Simulation summary

DFT-PBEsol run on Au2Th (space group P6/mmm), at 3 GPa (remark: without LO-TO splitting) finished: ω_max(Γ) = 152 1/cm
PET-OMat-S (machine-learned potential) run on CuKTeN2 (space group P-4m2) (remark: without LO-TO splitting) finished: ω_max(Γ) = 333 1/cm
PBE+D3(BJ) run on AlPbLiAs2 (space group Pmmm) (remark: without LO-TO splitting) finished: ω_max(Γ) = 345 1/cm
PBE+D3(BJ) run on AlB3N2P2 (space group Pmm2) (remark: without LO-TO splitting) finished: ω_max(Γ) = 1387 1/cm
DFT-PBEsol run on PtTiSi (space group Pnma), (001)-plane biaxial strain: -4.5%, cell clamped out of plane (remark: without LO-TO splitting) finished: ω_max(Γ) = 512 1/cm
DFT-PBE run on PbZrO3 (space group P4mm) (remark: without LO-TO splitting) finished: ω_max(Γ) = 536 1/cm
GFN1-xTB (tight binding) run on h-BN (space group P63/mmc), +2% uniaxial strain along [1-100], other dimensions held (remark: without LO-TO splitting) finished: ω_max(Γ) = 1209 1/cm [lab value: unstrained BN (hexagonal, AA' stacking, P63/mmc): highest zone-centre phonon = 1366 cm⁻¹ (Raman spectroscopy)]
DFT-PBEsol run on BeMgO2 (space group P3m1), [1-100] axis strained by +1.5%, remaining dimensions unchanged (remark: without LO-TO splitting) finished: ω_max(Γ) = 834 1/cm
MACE-MPA-0 (machine-learned potential) run on NiSrBaAsO6 (space group F-43m) (remark: without LO-TO splitting) finished: ω_max(Γ) = 653 1/cm
PBE+D3 run on GaInP2 (space group P3m1), (0001)-plane biaxial strain: -1.6% (remark: without LO-TO splitting) finished: ω_max(Γ) = 360 1/cm [lab value: unstrained GaInP2 (alloy, F-43m): highest zone-centre phonon = 372 cm⁻¹ (infrared transmission)]
DFT-PBE run on Cs2O (space group R-3m), +3% uniaxial strain along [1-100], other dimensions held (remark: without LO-TO splitting) finished: ω_max(Γ) = 263 1/cm
MACE-MPA-0 (machine-learned potential) run on AlY3O6 (space group R3) (remark: without LO-TO splitting) finished: ω_max(Γ) = 613 1/cm
MACE-MPA-0 (machine-learned potential) run on Sn3Co7Ag2 (space group P3m1) (remark: without LO-TO splitting) finished: ω_max(Γ) = 219 1/cm
MACE-MPA-0 (machine-learned potential) run on Cs2SnSiO4 (space group P-3m1) (remark: without LO-TO splitting) finished: ω_max(Γ) = 379 1/cm
rev-vdW-DF2 run on B3N2P (space group Cm) (remark: without LO-TO splitting) finished: ω_max(Γ) = 1186 1/cm
PET-OMAD-S (machine-learned potential) run on Pb2TeS (space group P4/mmm), strained +5.4% in shear between [110] and [001] (remark: without LO-TO splitting) finished: ω_max(Γ) = 101 1/cm